DFT results

* Ce2Al2GeSi (Imm2), -2% uniaxial strain along [001]: PBE longest Al bond length in the first coordination shell 2.458 angstrom, average transverse strain 0.669 %
* SrSnO3 (Cmcm): rigid-ion Morse (force field) energy per atom referenced to the Pm-3m structure 112.1 meV atom⁻¹
* NaCuO2 (sodium cuprate(III)) (#123): PBE average DOS within approximately ±0.2 eV of the Fermi level 1.016 states/eV per atom, average band velocity magnitude at E_F 2.415 10⁵ m/s, energy per atom referenced to the Cmcm structure 205.8 meV atom⁻¹
* CuYAs2 (#129): LDA average DOS within approximately ±0.2 eV of the Fermi level 0.260 states/eV per atom
* Pb2ScAsO6 (#225): PBE (remark: doubtful) effective mass of electrons 0.50 m0
* SbBr3 (C2/m), -1.6% uniaxial strain along [100]: PBE+D3(BJ) (remark: without LO-TO splitting) highest-frequency Γ mode without LO–TO splitting 196 cm-1
* InGaAl2S6 (R3): PBE ΔE_f -0.8 eV atom⁻¹
* FeB-type hafnium monosilicide: PET-OMat-S (machine-learned potential) volume per atom 17 A^3/atom [expt.: volume 16.97 Å³/atom (diffraction)]